DFT results

We ran r²SCAN on TaTi3C2Ge2 in Pmm2 (+1.6% uniaxial strain along [001], other dimensions held) and found that its average nearest-neighbor distance is 2.323 Å, its minimum first-shell coordination distance d_min of Ta is 2.235 Å and its maximum first-shell bond length around tantalum is 2.235 Å.
When InAl3Sb3As in P3m1 (biaxially strained by +2% in the (11-20) plane) is calculated with r²SCAN, the strain perpendicular to the (11-20) plane is -1.197 %.
When TiMo3Se5Te3 in Cm (biaxially strained by +1.5% in the (100) plane) is calculated with OFR2, the density of states within about 0.4 eV of the Fermi energy is 0.403 states/eV per atom.
We ran HSE on Au2Ag6Bi in Immm (+1.5% shear strain between [100] and [001]) and found that its theoretical band gap is 0.00 eV.
We ran HSE on IrCo2RuSi4 in Pmmm (under 15 GPa) and found that its theoretical band gap is 0.00 eV.
We ran HSE on HgGa4As4Se in R3m and found that its a-axis lattice constant is 4.053 Å, its cell parameter along the c axis is 50.54 Å, its D_calc is 5.947 g/cm^3, its average nearest-neighbor distance is 2.465 Å, its minimum first-shell coordination distance d_min of Hg is 2.550 Å and its maximum first-shell bond length around mercury is 2.680 Å.
When Mo2Mn in I4/mmm is calculated with LDA (VWN) (remark: not the ground state), the theoretical band gap is 0.00 eV.
We ran MACE-MPA-0+D3(BJ) (machine-learned potential) on Zn2Ga3AlO8 in R-3m (+5.4% shear strain between [1-100] and [0001]) and found that its E(ε) − E(0) is 6.691 meV atom⁻¹ and its τ_shear is 3.870 GPa.
When Y3Mg4Al2 in C2/m is calculated with r²SCAN, the formation enthalpy is -0.24 eV per atom.
We ran GGA-PBEsol on MgMnMo2O8 in P2 and found that its mean atomic volume is 10.8 Å³/atom.
When VRe in P21/m is calculated with GGA-PBEsol, the density of states within about 0.2 eV of the Fermi energy is 0.589 states/eV per atom and the Fermi velocity averaged over the Fermi surface is 5.333 10⁵ m/s.
When Zr3Ti3N in P1 is calculated with OFR2, the theoretical band gap is 0.00 eV.
We ran TM on BaSrPt2Pb6 in Amm2 (remark: doubtful: it includes the strain energy of another functional's geometry) and found that its formation enthalpy is -0.37 eV per atom.
We ran DFT-LDA on Sc4Pt3Zn in P4/mmm and found that its theoretical band gap is 0.00 eV.
When C15 TiCr2 (uniaxial strain ∥ [111]: -1.2%) is calculated with PBEsol+DMFT, the largest long-lived d-shell local moment in the paramagnetic state is 0.087 μ_B, the largest instantaneous d-shell magnetic moment is 1.984 μ_B and the ratio of the quasiparticle effective mass to the band mass is 1.220.
When Y2RePt3Si4 in P-4m2 is calculated with GGA-PBEsol (remark: without LO-TO splitting), the ω_max(Γ) is 422 cm^-1.
When UNi2Al3 in P6/mmm is calculated with r²SCAN (remark: not the ground state), the mean atomic volume is 15.6 Å³/atom.
When ZrNi4In in F-43m is calculated with HSE, the density of states within about 0.2 eV of the Fermi energy is 0.554 states/eV per atom.
We ran MACE-MPA-0 (machine-learned potential) on V2Fe3Pt3 in Pmmm and found that its bulk modulus is 206 GPa.
When C22H14 in P-1 is calculated with DFT-LDA, the theoretical band gap is 0.72 eV. In the lab, it shows an optical gap of 1.78 eV (10 K, reflectance and transmission).
We ran GGA-PBEsol on MgTi3Cu4 in R-3m and found that its lowest ω_opt(Γ) (< 0 if imaginary) is 89.67 cm^-1.
When Sr4GaSi3 in Pmm2 is calculated with MACE-MPA-0 (machine-learned potential), the mean atomic volume is 28.5 Å³/atom.
When TlCuBrI in P3m1 is calculated with r²SCAN, the formation enthalpy is -0.59 eV per atom.
We ran r2SCAN+rVV10 on C5H4N2O2 in P21/m (under 2 GPa) (remark: doubtful) and found that its average electron effective mass is 2.92 m0.